Calculated properties

hexagonal AlGaNP (P$\bar{6}$m2) | PET-OMAD-S (machine-learned potential) | elastic constant C$_{11}$: 113.3 GPa | elastic constant C$_{12}$: 165.0 GPa | elastic constant C$_{13}$: 71.95 GPa | elastic constant C$_{33}$: 189.0 GPa | elastic constant C$_{44}$: 54.18 GPa
trigonal Pt$_2$Pd$_3$Ge$_2$V$_3$ (P3m1) | PET-OMat-S (machine-learned potential) | elastic constant C$_{11}$: 111.2 GPa | elastic constant C$_{12}$: 121.2 GPa | elastic constant C$_{13}$: 109.1 GPa | elastic constant C$_{33}$: 184.6 GPa | elastic constant C$_{44}$: 41.54 GPa
trigonal LuLaO$_3$ (P3m1) | SevenNet-l3i5 (machine-learned potential) (remark: doubtful: the cell is unstable against strain in DFT) | elastic constant C$_{11}$: 191.5 GPa | elastic constant C$_{12}$: 141.0 GPa | elastic constant C$_{13}$: 75.83 GPa | elastic constant C$_{33}$: 139.8 GPa | elastic constant C$_{44}$: 56.04 GPa
trigonal Pt$_2$PdMo$_3$Si$_3$ (P3m1) | PET-OMat-S (machine-learned potential) | elastic constant C$_{11}$: 189.2 GPa | elastic constant C$_{12}$: 188.0 GPa | elastic constant C$_{13}$: 122.5 GPa | elastic constant C$_{33}$: 198.6 GPa | elastic constant C$_{44}$: 6.35 GPa
rhombohedral NbTaNa$_2$O$_6$ (R$\bar{3}$) | MACE-MPA-0+D3(BJ) (machine-learned potential) | elastic constant C$_{11}$: 264.3 GPa | elastic constant C$_{12}$: 84.56 GPa | elastic constant C$_{13}$: 87.12 GPa | elastic constant C$_{33}$: 235.1 GPa | elastic constant C$_{44}$: -0.10 GPa
cubic Cu$_2$Ru (Fm$\bar{3}$m) | PBE | elastic constant C$_{11}$: 125.6 GPa | elastic constant C$_{12}$: 121.3 GPa | elastic constant C$_{44}$: -5.12 GPa | largest single-site spin moment (m$_{max}$): 1.436 μB
cubic PdCo (Pm$\bar{3}$m) | PBEsol (remark: doubtful: the cell is unstable against strain in DFT) | elastic constant C$_{11}$: 150.6 GPa | elastic constant C$_{12}$: 233.9 GPa | elastic constant C$_{44}$: 127.6 GPa
PdCd3 (Pm-3m) | PET-OMat-S (machine-learned potential) | elastic constant C$_{11}$: 78.75 GPa | elastic constant C$_{12}$: 80.31 GPa | elastic constant C$_{44}$: 31.08 GPa
hexagonal Mg$_3$SeTe$_2$ (P$\bar{6}$m2) | PBEsol (remark: doubtful: the cell is unstable against strain in DFT) | elastic constant C$_{11}$: 93.52 GPa | elastic constant C$_{12}$: 34.01 GPa | elastic constant C$_{13}$: 25.83 GPa | elastic constant C$_{33}$: 119.6 GPa | elastic constant C$_{44}$: -81.62 GPa
rock salt VN | PBE (remark: doubtful) | elastic constant C$_{11}$: 612.5 GPa | Poisson's ratio ν$_H$ in the Hill approximation: 0.282 | longitudinal acoustic velocity (polycrystalline average): 9.277 km/s [observed: VN (Fm-3m): C11 533 GPa (film, line-focus acoustic microscopy), Poisson's ratio 0.256 (film, VRH average of measured elastic constants)]
trigonal Hf$_2$N$_2$O (P$\bar{3}$m1) | SevenNet-0 (machine-learned potential) (remark: doubtful: the cell is unstable against strain in DFT) | elastic constant C$_{11}$: 319.1 GPa | elastic constant C$_{12}$: 209.2 GPa | elastic constant C$_{13}$: 154.5 GPa | elastic constant C$_{33}$: 178.4 GPa | elastic constant C$_{44}$: 71.81 GPa
trigonal Pb$_2$SbBr (P3m1), at the lattice parameters of Pb$_2$SbI | PBEsol | elastic constant C$_{11}$: 30.82 GPa | elastic constant C$_{12}$: 9.50 GPa | elastic constant C$_{13}$: 4.50 GPa | elastic constant C$_{33}$: 2.11 GPa | elastic constant C$_{44}$: 0.21 GPa